DFT results

* 1T-VCl2: LDA (remark: in its own antiferromagnetic order) total magnetic moment per atom 0.0 Bohr magnetons per atom
* trirutile CoSb2O6: r2SCAN+U (remark: in its own antiferromagnetic order) total magnetic moment per atom 0.0 Bohr magnetons per atom
* C14 ScFe2 in P63/mmc: LDA total magnetic moment per atom 0.6 Bohr magnetons per atom [experimental value: net moment = 0.967 μB/atom (at 4.2 K, by magnetometry)]
* CrS in C2/c: revPBE (remark: in its own antiferromagnetic order) total magnetic moment per atom 0.0 Bohr magnetons per atom
* spinel CoCr2O4: LDA total magnetic moment per atom 0.0 Bohr magnetons per atom [experimental value: saturation moment per atom = 0.0257 μB (spinel)]
* Nb3Ir in Pm-3n: vdW-DF3-opt2 total magnetic moment per atom 0.0 Bohr magnetons per atom
* WCl4 in C2/m: SCAN total magnetic moment per atom 0.0 Bohr magnetons per atom
* CrP4 in #15: revTPSS total magnetic moment per atom 0.0 Bohr magnetons per atom
* Heusler Cu2MnIn: revPBE+D3 total magnetic moment per atom 0.9 Bohr magnetons per atom [experimental value: saturation moment per atom = 1 μB (moment per Mn)]
* Gd4GaSbS9 in #41: r2SCAN+D3 (remark: in its own antiferromagnetic order) total magnetic moment per atom 0.0 Bohr magnetons per atom
* Ba3Cr2O8 in #166: r2SCAN+U total magnetic moment per atom 0.2 Bohr magnetons per atom
* C15 Laves phase CeIr2: BLYP total magnetic moment per atom 0.1 Bohr magnetons per atom